DFT results

| compound | space group | system | functional | result | experiment |
|---|---|---|---|---|---|
| BiCrO$_{3}$ | R32 | neutral vacant bismuth site, supercell size: 30 atoms | HSE06 | calculated largest energy gap near the Fermi level 1.221 eV; calculated energy gap between occupied and unoccupied states 0.188 eV; net magnetic moment of the simulation cell (spin only) 15 Bohr magnetons; largest local spin magnetic moment μ$_{spin}$ 2.973 Bohr magnetons | undoped BiCrO3 (monoclinic distorted perovskite, C2/c): band gap = 1.4 eV (powder, soft X-ray emission and absorption) |
| CdZn4Te5 | Cm | neutral Zn vacancy (site 3 of 4), 30-atom cell | PBEsol | calculated largest energy gap near the Fermi level 0.882 eV; calculated energy gap between occupied and unoccupied states 0.000 eV | - |
| GeSiO$_{4}$ | P2$_{1}$/c | neutral silicon antisite on the germanium site, supercell size: 36 atoms | PBE+D3(BJ) | calculated largest energy gap near the Fermi level 2.830 eV; calculated energy gap between occupied and unoccupied states 2.830 eV | - |
| InGa$_{3}$O$_{6}$ | Cm | - | HSE06 | calculated largest energy gap near the Fermi level 3.390 eV; calculated energy gap between occupied and unoccupied states 3.390 eV | (In0.25Ga0.75)2O3 (alloy): band gap = 4.55 eV (PLD film) |
| Ga$_{2}$PAs | R3m | indium atom occupying a gallium lattice site (next to 4 As), 1/16 substitution | PBEsol | calculated largest energy gap near the Fermi level 0.768 eV; calculated energy gap between occupied and unoccupied states 0.768 eV | undoped Ga2PAs (alloy, F-43m): band gap = 2.0 eV (300 K) |
| beta-Si$_{3}$N$_{4}$ | - | sulfur atom occupying a nitrogen lattice site (site 1 of 2), 1/24 substitution | PBEsol | calculated largest energy gap near the Fermi level 3.276 eV; calculated energy gap between occupied and unoccupied states 0.000 eV | undoped Si3N4 (amorphous): band gap = 5.0 eV (298 K) |
| CaPdF$_{6}$ | R$\bar{3}$ | lutetium atom occupying a calcium lattice site, 1/4 substitution | PBEsol | calculated largest energy gap near the Fermi level 1.297 eV; calculated energy gap between occupied and unoccupied states 0.000 eV | - |
| HfZr$_{3}$O$_{8}$ | Pmm2 | - | PBE0@PBE | calculated largest energy gap near the Fermi level 6.868 eV; calculated energy gap between occupied and unoccupied states 6.868 eV | - |
| Ag$_{2}$GaAlO$_{4}$ | P$\bar{3}$m1 | germanium atom occupying a gallium lattice site, 1/4 substitution | PBEsol | calculated largest energy gap near the Fermi level 0.686 eV; calculated energy gap between occupied and unoccupied states 0.000 eV | - |
| Mg$_{2}$OsH$_{6}$ | Fm$\bar{3}$m | scandium atom occupying a magnesium lattice site, 1/16 substitution | PBEsol0 | calculated largest energy gap near the Fermi level 4.335 eV; calculated energy gap between occupied and unoccupied states 0.000 eV | - |
| neighborite (NaMgF$_{3}$) | - | - | AM05 | calculated largest energy gap near the Fermi level 7.156 eV; calculated energy gap between occupied and unoccupied states 7.156 eV | - |
| Cd$_{2}$Zn$_{3}$S$_{3}$Te$_{2}$ | R3m | neutral vacant zinc site (site 2 of 3), supercell size: 30 atoms | PBEsol | calculated largest energy gap near the Fermi level 0.889 eV; calculated energy gap between occupied and unoccupied states 0.000 eV | - |
| Al$_{2}$PAs | Pm | - | HSE06 | calculated largest energy gap near the Fermi level 2.051 eV; calculated energy gap between occupied and unoccupied states 2.051 eV | - |
| Cu2CdSiSe4 | I-4 | Bi substituting for Cd, 1 in 4 | PBEsol | calculated largest energy gap near the Fermi level 0.488 eV; calculated energy gap between occupied and unoccupied states 0.000 eV | - |
| WMoSe$_{4}$ | P$\bar{6}$m2 | phosphorus atom occupying a selenium lattice site (next to 3 W), 1/16 substitution | vdW-DF-cx | calculated largest energy gap near the Fermi level 0.376 eV; calculated energy gap between occupied and unoccupied states 0.000 eV | Mo0.5W0.5Se2 (monolayer, P63/mmc): optical gap = 1.65 eV (monolayer, 12 K, photoluminescence) |
| NbSbO$_{5}$ | Cc | - | BLYP | calculated largest energy gap near the Fermi level 1.378 eV; calculated energy gap between occupied and unoccupied states 1.378 eV | - |